Computed values

Compound, Case, experiment, Method, Remark, Result
W3S5Se, freestanding sheet, -, HSE06@PBE, doubtful, ionization energy 5.67 eV
ilmenite-type zinc metasilicate, -, ZnSiO3 (C2/c): volume = 11.05 Å³/atom (diffraction), DFT-PBE, -, atomic volume 9.3 Å^3/atom
rhombohedral barium titanium oxide, "uniaxial ε_[0001] = +3%, ε⊥ = 0", "unstrained BaTiO3 (tetragonal, P4mm): smallest direct gap = 3.13 eV (single crystal, 298 K, from k^2 extrapolation, optical absorption edge)", GW (G₀W₀@PBE), -, theoretical min. direct gap 4.500 eV
trigonal Cr2NaK3O8, +3% [0001] uniaxial strain, -, DFT-r2SCAN, -, electron band mass 5.27 m0